r²SCAN+rVV10 with independent particles and G0W0's gap run on 1T-tin disulfide, geometry: r2SCAN-rVV10 finished: electronic dielectric constant = 6.75 [experimental value: electronic permittivity = 5.7 (along c)]
DFT (LDA) run on barium gadolinium niobate (I4/m, tetragonal) finished: electronic dielectric constant = 5.08
HSE06+D3 run on rock salt potassium bromide (Fm-3m, cubic) finished: electronic dielectric constant = 2.48 [experimental value: electronic permittivity = 2.33 (NaCl structure, square of refractive index)]
DFT-r2SCAN run on double perovskite Ca2InNbO6, r2SCAN-D4 optimized structure finished: electronic dielectric constant = 4.38
DFT-r2SCAN run on Ba2TbNbO6 (I4/m, tetragonal) finished: electronic dielectric constant = 4.45
DFT-PBEsol run on α-potassium nitrate (Pnma, orthorhombic) finished: electronic dielectric constant = 2.13
BLYP run on antiferroelectric orthorhombic lead hafnate finished: electronic dielectric constant = 5.79
BLYP run on α-bismuth triborate (remark: it relaxed far from the starting structure) finished: electronic dielectric constant = 3.26 [experimental value: electronic permittivity = 2.9 (monoclinic, single crystal, along b, 300 K, polarized IR reflectivity)]